DFT results

LuAg4 (I4/m) by r2SCAN -> formation enthalpy -0.20 eV per atom
CsGaP2 (P-42_1m, No. 113) by LDA -> formation enthalpy -0.46 eV per atom
Cu3Se4 (R-3m, No. 166) by optB86b-vdW -> formation enthalpy -0.06 eV per atom
Cr5O12 (R-3, No. 148) by r2SCAN+U -> max. atomic moment 2.28 μB, magnetic polarization J 0.00 T, energy change from FM to the most stable non-FM ordering -16 meV per magnetic atom
TlSbSiO5 (R-3) by HSE06 -> theoretical minimum direct energy gap 3.36 eV
ordered Mg0.5Zn0.5In2GeN4 (P1, No. 1) by r2SCANh -> cell volume per atom 13.3 Å³/atom
zirconium disulfide (P-3m1, No. 164) by HSE06+D3 -> ω_max(Γ) in HSE06 without LO-TO splitting 346 1/cm, HSE06 differential Raman cross section per unit volume of the most intense peak above 50 cm⁻¹ 3432.0 10⁻⁹ per cm and steradian, strongest-peak-to-total Raman area ratio A_peak/A_total (HSE06) 83 %, HSE06-calculated total Raman efficiency S_tot for shifts above 50 cm⁻¹ without LO lines 4139.5 10⁻⁹ per cm and steradian, frequency of the highest-intensity Raman-active mode at the HSE06 level 339 1/cm [observed: highest zone-centre phonon 332.7 cm⁻¹ (1T trigonal (phase I), powder, Raman scattering)]
CsCdSb (P63/mmc), temperature: 300 by Boltzmann equation in PET-MAD, on a structure that the potential relaxed and DFT didn't -> mean lattice thermal conductivity κL at room temperature (BTE, machine learning potential) 2.08 W/mK, phonon thermal conductivity in the direction of highest conductivity at room temperature from Boltzmann transport calculations with an ML potential 2.57 W/mK, lowest directional lattice thermal conductivity at room temperature from the Boltzmann transport equation with a machine-learning interatomic potential 1.09 W/mK, ratio of maximum to minimum directional lattice thermal conductivity at room temperature from the Boltzmann transport equation with a machine learning interatomic potential 2.35, average isotopically pure lattice thermal conductivity at room temperature (BTE, machine-learning potential) 2.09 W/mK, avg. phonon linewidth/frequency (300 K, BTE, ML potential) 1.60 %
Sr3PbSe2S2 (P4/mmm, No. 123) by HSE06 -> theoretical bandgap energy 1.76 eV
Co4Be17Al3 (P-43m, No. 215) by r2SCAN -> theoretical bandgap energy 0.00 eV
π-ytterbium borate, (31-1)-oriented surface by r2SCAN -> surface energy σ 0.92 J/m^2
delafossite AuAlO2 (R-3m, No. 166), temperature: 300 by r2SCAN -> κL,c(300 K) from DFT (r2SCAN) + phonon BTE 35.51 W/mK
Na2Mg2Al(PO4)3 (Iba2, No. 45), (101)-oriented surface by r2SCAN -> surface energy σ 1.16 J/m^2
Ca4Bi2O (I4/mmm, No. 139) by r2SCAN -> density ρ 5.34 g/cm³, energy relative to competing phases -59 meV per atom, atomization energy per atom 3.98 eV per atom
GaAl2C (P-3m1, No. 164) by r2SCAN -> cell volume per atom 14.4 Å³/atom
bcc sulfur hexafluoride, (111)-oriented surface by r2SCAN+rVV10 -> surface energy σ 0.08 J/m^2
Sc8O7N (Pmmm, No. 47) by r2SCAN -> modulus of elasticity in shear 120 GPa, modulus of elasticity in tension 298 GPa
AgAuInAlTe4 (I-4, No. 82) by r2SCAN+rVV10 -> compression modulus 51 GPa
Na4C4As (R-3m) by r2SCAN -> density ρ 2.08 g/cm³, energy relative to competing phases 59 meV per atom, atomization energy per atom 4.37 eV per atom, DOS at EF 0.23 per eV per atom
KSmO2 (I41/amd) by r2SCAN+rVV10 -> cell volume per atom 16.3 Å³/atom
HgSnS (P2_1/m, No. 11), (101)-oriented surface by r2SCAN+rVV10 -> surface energy σ 0.24 J/m^2
Li2SnSe2Cl2 (R-3m, No. 166) by r2SCAN -> density ρ 3.54 g/cm³, atomization energy per atom 3.34 eV per atom
Ba2Se3 (I4_1md, No. 109) by r2SCAN+rVV10 -> formation enthalpy -1.90 eV per atom
ordered Ge0.5Si0.5 (P6_3mc, No. 186) by HSE06 -> theoretical minimum direct energy gap 1.29 eV, theoretical band gap with SOC 1.00 eV, density ρ 3.91 g/cm³, energy relative to competing phases 24 meV per atom [observed: Ge0.5Si0.5 (alloy, amorphous): optical gap 1.43 eV (film, hydrogenated a-Si,Ge:H, about 50 at.% Ge, magnetron sputtered, Tauc plot)]